When monoclinic PbMg₂Se₃ (C2/m, no. 12) is calculated with MACE-MPA-0+D3(BJ) (machine-learned potential), the V/N is 23 Å³ per atom. When trigonal Au₂Pt₃ (P-3m1, no. 164) is calculated with WC, the V/N is 16 Å³ per atom. When CaPtSiGe2 (I4mm) is calculated with DFT-HSE06, the V/N is 19 Å³ per atom. When rhombohedral Al₃GaPSb₃ (R3m, no. 160) is calculated with HSE12s, the V/N is 27 Å³ per atom. We ran DFT-PBEsol on CaCu (Cmcm) and found that its V/N is 23 Å³ per atom. When hexagonal AuScGe (P6₃mc, no. 186) ([11-20] axis strained uniaxially by -0.5%) is calculated with DFT-HSE06, the V/N is 19 Å³ per atom. In the lab, unstrained AuScGe (P63mc) shows a volume of 18.34 Å³/atom (diffraction). When tetragonal PdBaGe₃ (I4mm, no. 107) (2 GPa) is calculated with optB88-vdW, the V/N is 23 Å³ per atom. When triclinic Mg₄Ca₂SSe₅ (P-1, no. 2) is calculated with DFT (LDA), the V/N is 21 Å³ per atom. We ran r2SCAN+D3(BJ) on rhombohedral Sn₂RbCsO₃ (R-3m, no. 166) (biaxially strained by -1.6% in the (10-10) plane) and found that its V/N is 24 Å³ per atom. We ran DFT-PBEsol on AcZn2VN4 (I-42m) (-1% uniaxial strain along [001]) and found that its V/N is 13 Å³ per atom. We ran DFT-PBEsol on tetragonal Pd₅SiAs (P4/mmm, no. 123) and found that its V/N is 15 Å³ per atom. When tetragonal Ga₂CO (P-4m2, no. 115) is calculated with HISS, the V/N is 12 Å³ per atom.